{"compound": "Sc2CO", "space_group": "R-3m, No. 166", "method": "DFT-r2SCAN", "mean atomic volume [Å³/atom]": 12.0}
{"compound": "Tl-doped SnSe (10^19.04 cm⁻³) grown at 300 °C with an anion share of 1", "method": "VASP (PBEsol)", "log10 p (cm^-3)": 19.56, "acceptor level measured from the valence-band edge [eV]": 0.00121, "supersaturation (μ − μ_sat) [eV]": -0.454}
{"compound": "Zn5Cs2O6", "space_group": "F222, No. 22", "system": "(001) surface plane", "method": "r²SCAN+rVV10", "IP [eV]": 2.99}
{"compound": "PdBa4Li3P2", "space_group": "R3m, No. 160", "method": "DFT-r2SCAN", "maximum local moment m_max [μB]": 0.10, "μ_0M_s [T]": 0.03, "absolute spin polarisation at the Fermi level [%]": 12}
{"compound": "AgCs2SbF6", "space_group": "R3m, No. 160", "method": "r²SCAN+rVV10", "net magnetic moment μ [μ_B/atom]": 0.00}
{"compound": "system of composition Ga2In2As3P", "method": "golden rule with model ε(q) on k·p from HSE with spin-orbit coupling, exact exchange interpolated by composition", "log₁₀ of the direct e-e-h Auger–Meitner coefficient Cn [cm⁶/s]": -29.28}
{"compound": "SnPt2Li", "space_group": "Fm-3m, No. 225", "system": "(111) surface plane", "method": "DFT-PBE", "E_vac − EF [eV]": 3.55}
{"compound": "germanium(II) telluride", "space_group": "R-3m, No. 166", "method": "r²SCAN+rVV10", "formation enthalpy [eV atom⁻¹]": 0.06, "lab value": "GeTe (R3m): formation enthalpy = -49.6 kJ/mol (at 298 K)"}